DFT results

According to PET-OMat-S (machine-learned potential), a neutral carbon vacancy defect (site 4 of 5) in Ta3TiVC5 (tantalum titanium vanadium carbide) (R3m, #160) (40-atom cell, from the pure elements) has a defect formation enthalpy ΔHf of 0.73 eV.
At the HSE level, phosphorus replacing arsenic in In2Ga5As2Sb5 (Imm2, #44) (1 in 4) shows a substitution energy E_sub of 0.12 eV.
According to rMS-RPBEl, a (010) slab of InAuAs2 (indium gold arsenide) (C2/m, #12) (5.5 Å film) has a workfunction of 3.73 eV.
According to vdW-DF2, platinum replacing nickel in Ni2PTe2 (P6_3/mmc, #194) (1 in 12) has an electronic DOS in a window of about ±0.4 eV centered on the Fermi energy of 0.567 states/eV per atom.
When undoped YVO4 (zircon, I41/amd) is measured, the band gap is 3.8 eV (single crystal, optical absorption and reflectance). According to HSE, Pb substituting for V in YVO4 (I41/amd) (1 in 6) (remark: doubtful) has a calculated widest gap in the density of states around EF of 3.882 eV, a net μ_spin per cell of 1 μ_B and a maximum site-projected spin moment of 0.200 μ_B.
Measurements on Mn5Ge3 (P63/mcm) find a magnetic anisotropy constant of 0.4 MJ/m³ (at 50 K, from the approach to saturation, on a powder). Measurements on Mn5Ge3 (hexagonal D8_8 (Mn5Si3 type), P63/mcm) find an ordered moment of 2.82 μB (single crystal, for Mn, 2 K, isothermal dc magnetization). According to GGA-PBEsol, Mn5Ge3 (manganese germanide) (Im-3m, #229) has an electronic DOS in a window of about ±0.4 eV centered on the Fermi energy of 0.981 states/eV per atom, a spin polarization P close to the Fermi level of -27.58 %, a maximum site-projected spin moment of 2.130 μ_B, an E_MCA (positive: easy axis, negative: easy plane) of 0.000 meV atom⁻¹, a volumetric magnetocrystalline anisotropy Kmc (positive for easy axis, negative for easy plane) of 0.000 MJ/m³ and an orbital contribution to the magnetic moment of the most magnetic element of 0.019 μ_B.
At the rev-vdW-DF2 level, Sc4Ru2GaSn (R-3m) shows an electronic DOS in a window of about ±0.4 eV centered on the Fermi energy of 0.524 states/eV per atom.
At the LDA level, the La-Ni-Al compound La5Ni2Al (Fmmm, #69) shows an electronic DOS in a window of about ±0.4 eV centered on the Fermi energy of 1.103 states/eV per atom.